formula	symmetry	system	experimental value	method	remark	result
arsenic(V) chloride	P2_1/c	-	-	r²SCAN+D3(BJ)	without LO-TO splitting	top zone-centre optical mode 418 cm^-1
Ga3AlO6	Cm	-	-	PBEsol	doubtful: it includes the strain energy of another functional's geometry	formation energy -2.16 eV per atom
pyrochlore Y2Hf2O7	Fd-3m	-1% uniaxial strain along [001]	-	SevenNet-0 (machine-learned potential)	-	atomic volume 13.2 Å^3/atom
InGa3B2P6	P-4m2	-	-	PBE	-	calculated energy gap 0.42 eV
hafnium vanadium titanium silicide Hf2VTiSi4	Pm	-	-	PBEsol	-	formation energy -0.72 eV per atom
Ta3CN2	Amm2	-	-	r2SCAN	-	formation energy -1.05 eV per atom
lanthanum yttrium scandium oxide LaYSc2O6	Pm	pressurized to 1.5 GPa	-	PBE	-	calculated energy gap 3.32 eV
intermetallic CuPdNiGa	F-43m	-	-	revPBE	-	DOS near EF (about ±0.2 eV) 0.543 states/eV per atom; average electron speed at the Fermi level 5.525 10⁵ m/s
zirconium tantalum niobium nitride ZrTaNb4N6	C2/m	-	-	r2SCAN	-	length of lattice vector a 16.30 Å; lattice parameter b 3.132 Å; lattice parameter c 5.435 Å; density ρ 9.172 g/cc; mean nearest-neighbour distance 2.196 Å; lattice angle β of the conventional cell 108.3 deg
tin germanide SnGe	Pmna	-0.5% equibiaxial strain in (001)	-	GFN1-xTB (tight binding)	-	E(ε) − E(0) 0.244 meV/atom; ⟨σ∥⟩ (tension positive) -0.364 GPa
scandium copper indium oxide ScCu2InO4	P-3m1	-3% equibiaxial strain in (0001)	-	PET-OMAD-S+D3(BJ) (machine-learned potential)	-	atomic volume 12.3 Å^3/atom
cadmium manganese telluride CdMnTe2	Cm	-	CdMnTe2 (alloy, F-43m): band gap = 2.2 eV (293 K, optical absorption edge)	PBEsol0	doubtful: the step to a band edge, which was taken from another method's bands, may not hold here	calculated energy gap 2.83 eV